First-principles data

HSE run on Cs2BaCd2Te4 in P-1, triclinic, iodine substituting for tellurium (ITe) (3-fold site), 1 in 12 finished: computed largest gap near EF = 1.975 eV, computed energy separation between the highest filled and lowest empty states = 0.000 eV
DD-RSH-CAM run on InAsS3 in Pnma, orthorhombic, antimony substituting for arsenic (SbAs), 1 in 8 finished: computed largest gap near EF = 1.736 eV, computed energy separation between the highest filled and lowest empty states = 1.736 eV
Hartree-Fock run on Ba2TiSnO6 in Pmm2, orthorhombic finished: computed largest gap near EF = 12.59 eV, computed energy separation between the highest filled and lowest empty states = 12.59 eV
r²SCAN run on LiMnSb in P4/nmm, tetragonal, selenium substituting for antimony (SeSb), 1 in 8 finished: computed largest gap near EF = 0.727 eV, computed energy separation between the highest filled and lowest empty states = 0.000 eV
DFT-LDA run on AsSeCl, neutral vacant arsenic site (VAs) in a sheet, 36-atom cell finished: computed largest gap near EF = 1.588 eV, computed energy separation between the highest filled and lowest empty states = 0.000 eV
HSE run on Y2CN2O2 in P-3m1, trigonal finished: computed largest gap near EF = 5.210 eV, computed energy separation between the highest filled and lowest empty states = 5.210 eV
r²SCAN run on KCdN3O6 in R3, rhombohedral, strontium substituting for potassium (SrK), 1 in 4 finished: computed largest gap near EF = 2.227 eV, computed energy separation between the highest filled and lowest empty states = 0.000 eV
HISS run on Na2CdPbO4 in P2/m, monoclinic finished: computed largest gap near EF = 2.999 eV, computed energy separation between the highest filled and lowest empty states = 2.999 eV
GGA-PBEsol run on RbCrS2O8 in P-3, trigonal, phosphorus substituting for oxygen (PO) (4-fold site), 1 in 24 finished: computed largest gap near EF = 1.286 eV, computed energy separation between the highest filled and lowest empty states = 0.000 eV
HSE run on AgAlS2 (silver aluminum sulfide) in P3m1, trigonal, sodium substituting for silver (NaAg), 25% Na finished: computed largest gap near EF = 2.878 eV, computed energy separation between the highest filled and lowest empty states = 2.878 eV [expt.: undoped AgAlS2 (I-42d): band gap 3.13 eV (single crystal, room-temperature gap)]
DFT-LDA run on YAgSSe in R-3m, Br substituting for S, 1 in 8 finished: computed largest gap near EF = 1.390 eV, computed energy separation between the highest filled and lowest empty states = 0.000 eV
MGGAC run on chalcopyrite CdSiAs2 in I-42d, Ni substituting for Si, 1 in 10 finished: computed largest gap near EF = 1.279 eV, computed energy separation between the highest filled and lowest empty states = 0.000 eV [expt.: undoped CdSiAs2 (I-42d): band gap 1.6 eV]